Simulation summary

With r²SCAN, we obtain for thallium bismuth sulfide (R-3m) a modulus of elasticity in shear of 24 GPa and a Young's modulus E of 61 GPa. With r²SCAN, we obtain for Ni3Cu13 (Im-3m) a modulus of elasticity in shear of 60 GPa and a Young's modulus E of 162 GPa. With r²SCAN, we obtain for La2NiGa10 (I4/mmm) a modulus of elasticity in shear of 44 GPa and a Young's modulus E of 112 GPa. With r2SCAN+rVV10, we obtain for BeIn2Te4 (I-4) a modulus of elasticity in shear of 20 GPa and a Young's modulus E of 50 GPa. With r²SCAN, we obtain for YAg4Al2 (I4/mmm) a modulus of elasticity in shear of 37 GPa and a Young's modulus E of 98 GPa. With r2SCAN+rVV10, we obtain for Sc4AsTe3 (I4/mmm) a modulus of elasticity in shear of 40 GPa and a Young's modulus E of 101 GPa. Calculations on Ni3(O2)4 (R-3) with r²SCAN yield a modulus of elasticity in shear of 82 GPa and a Young's modulus E of 207 GPa. Calculations on Li4FeSbO6 (C2) with r2SCAN+U yield a modulus of elasticity in shear of 66 GPa and a Young's modulus E of 164 GPa. With r²SCAN, we obtain for Ca2RuIrO6 (P2_1/c) a modulus of elasticity in shear of 79 GPa and a Young's modulus E of 209 GPa. With r2SCAN+rVV10, we obtain for Sr5P2O2 (P4/mmm) a modulus of elasticity in shear of 28 GPa and a Young's modulus E of 72 GPa. Calculations on Au2TiAl (Fm-3m) with OFR2 yield a modulus of elasticity in shear of 24 GPa and a Young's modulus E of 70 GPa. Calculations on cubic strontium titanate (Pm-3m) with r²SCAN yield a modulus of elasticity in shear of 122 GPa and a Young's modulus E of 302 GPa. Experiment gives it a shear modulus of 117 GPa (perovskite, isotropic aggregate value) and a Young's modulus of 285 GPa. Calculations on Ca3LaCr2Ti2O12 (Pm) with r²SCAN yield a modulus of elasticity in shear of 102 GPa and a Young's modulus E of 260 GPa. With r²SCAN, we obtain for magnesium metaborate (Pbcn) a modulus of elasticity in shear of 25 GPa and a Young's modulus E of 67 GPa. Calculations on InTi4N3 (P63/mmc) with r²SCAN yield a modulus of elasticity in shear of 143 GPa and a Young's modulus E of 348 GPa. Calculations on Ca2Rh5B4 (Fmmm) with r²SCAN yield a modulus of elasticity in shear of 89 GPa and a Young's modulus E of 228 GPa.